Simulation summary

(010)-oriented NiHfSi3 surface (space group No. 65), 10.1-Å-thick slab by HSE06 → theoretical band gap 0.00 eV
Sn2Pd6Si, thin (10-10)-oriented layer, ≈12-Å-thick layer with the outermost Pd substituted by Ag, indices in the ordered crystal's lattice basis by HISS+SOC → theoretical band gap 0.00 eV
(001)-oriented PdSr2Ba surface (space group No. 63), 5.2-Å-thick slab by HSE06 → theoretical band gap 0.00 eV
CdO (space group No. 225) by HSE06+D3(BJ) → theoretical band gap 0.89 eV; vs experiment: optical gap = 2.5 eV
(010)-oriented AgRb2Cl7 surface (space group No. 12), 10.3-Å-thick slab by HISS → theoretical band gap 2.17 eV
SnAl4GeTe2 (space group No. 82) by PBEsol+D3(BJ)+SOC → theoretical band gap 0.66 eV
(100)-oriented Zn2PdCaGe surface (space group No. 44), 6.2-Å-thick slab by PBEsol → theoretical band gap 0.00 eV
Co2RuMo3Si3 (space group No. 156) by SOGGA → theoretical band gap 0.00 eV
Ni5Mg, thin (010)-oriented layer, approx. thickness 11 Å, Pd instead of the outermost Ni by mBEEF → theoretical band gap 0.00 eV
Cd2ZnSe3 (space group Imm2), (010) surface, 18.9 Å film by HSE06 → theoretical band gap 1.95 eV; vs experiment: bulk Cd2ZnSe3 (alloy, P63mc): band gap = 1.99 eV (295 K, photoluminescence)
InPd6La2 (space group No. 164) by HSE06 → theoretical band gap 0.00 eV
WPd2Ag (space group P4/mmm), (110) surface, 7.9 Å film by HSE06 → theoretical band gap 0.00 eV
SnCa2S4 (space group No. 55) by sX-LDA → theoretical band gap 1.34 eV; vs experiment: SnCa2S4 (orthorhombic): band gap = 2.32 eV
HfOsAs (space group P-62m), (10-10) surface, 16.9 Å film by HSE06 → theoretical band gap 0.00 eV; vs experiment: bulk HfOsAs (C22 (Fe2P type), P-62m): band gap = 0 eV (a metal, no gap)
(100)-oriented AlAuTa2 surface (space group No. 139), 9.7-Å-thick slab by vdW-DF3-opt1 → theoretical band gap 0.00 eV
WMoS2Te2 (space group P2/m) by HSE06+D3 → theoretical band gap 0.77 eV
Y3La3P2S4 (space group No. 8) by PBEsol → theoretical band gap 0.00 eV
ScYLa2O6 (space group No. 187) by rSCAN → theoretical band gap 2.02 eV
(001)-oriented NiZrSi2 surface (space group No. 63), 5.7-Å-thick slab by BEEF-vdW → theoretical band gap 0.00 eV
(101)-oriented Nb3Ti4 surface (space group No. 139), 9.7-Å-thick slab by HSE06 → theoretical band gap 0.00 eV
AuCs2P (space group No. 63) by PBEsol → theoretical band gap 0.62 eV
(010)-oriented FeSbSe surface (space group No. 14), 6.0-Å-thick slab by PBEsol (remark: doubtful: the gap is so narrow that the bands may be crossed or inverted) → theoretical band gap 0.09 eV
Mo5B2P (space group No. 140) by r2SCAN+SOC → theoretical band gap 0.00 eV
GaNiV4 (space group No. 65) by HSE12 → theoretical band gap 0.00 eV